With GGA-PBE, we obtain for a (0001) film of Zr (zirconium) (thickness ~8 Å, Fe replacing the outermost Zr atoms) a work function of 4.24 eV.

With GGA-PBEsol, we obtain for monoclinic CoCu4(1 0 0) (C2/m) (film 7.3 angstroms in thickness) a work function of 4.77 eV.

With r2SCAN+rVV10, we obtain for the (10-10) surface of Hf2ZrCN2 (P-3m1) (8.4 Å film) a work function of 3.96 eV.

Calculations on a sheet of hexagonal NbSe2 (niobium diselenide) (P63/mmc) (3L) with PBE+D3(BJ) yield a work function of 5.58 eV. As measured, NbSe2 (P63/mmc) has a work function of 5.9 eV.

With r2SCAN meta-GGA, we obtain for tetragonal TaVN(1 0 0) (P4/nmm) (film 7.6 angstroms in thickness) a work function of 3.82 eV.

With GGA-PBE, we obtain for ZrGa2-type TiAl2(1 0 0) (film 3.9 angstroms in thickness) a work function of 4.16 eV.

With GGA-PBEsol, we obtain for orthorhombic ordered In0.4Ga0.6P0.4As0.6(0 1 0) (Imm2) (film 6.1 angstroms in thickness) a work function of 4.90 eV.

With GGA-PBE, we obtain for delafossite PdCoO2(11-20) (film 8.4 angstroms in thickness) a work function of 4.40 eV. In experiments on PdCoO2 (R-3m), the work function is 7.8 eV (single crystal, (0001) face, scanning tunnelling microscopy).

With r2SCAN meta-GGA, we obtain for I substituting for Te in a sheet of BiSbSe2Te (1 in 7) a work function of 4.66 eV.

With optB88-vdW, we obtain for the (010) surface of HfTiSi4 (Amm2) (7.2 Å film) a work function of 4.42 eV.

Calculations on orthorhombic MnFeCo(1 0 0) (Fmm2) (film 4.1 angstroms in thickness) with GGA-PBE (remark: doubtful) yield a work function of 3.15 eV.

Calculations on L11 NiCu(10-10) (film 5.7 angstroms in thickness) with PW91 (remark: doubtful) yield a work function of 4.67 eV.

Calculations on the (11-20) surface of Be2Co4GaGe (R-3m) (9.6 Å film) with GGA-PBEsol yield a work function of 5.00 eV.

Calculations on a sheet of monoclinic NbW2S5Se (Cm) (1-layer) with MS2 (remark: doubtful) yield a work function of 5.73 eV.

Calculations on monoclinic Ti3TaNi2Al6(1 0 0) (P2/m) (film 6.7 angstroms in thickness) with GGA-PBEsol yield a work function of 4.78 eV.

With r2SCAN meta-GGA, we obtain for rhombohedral PtAuIn4(11-20) (R-3m) (film 7.0 angstroms in thickness) a work function of 4.32 eV.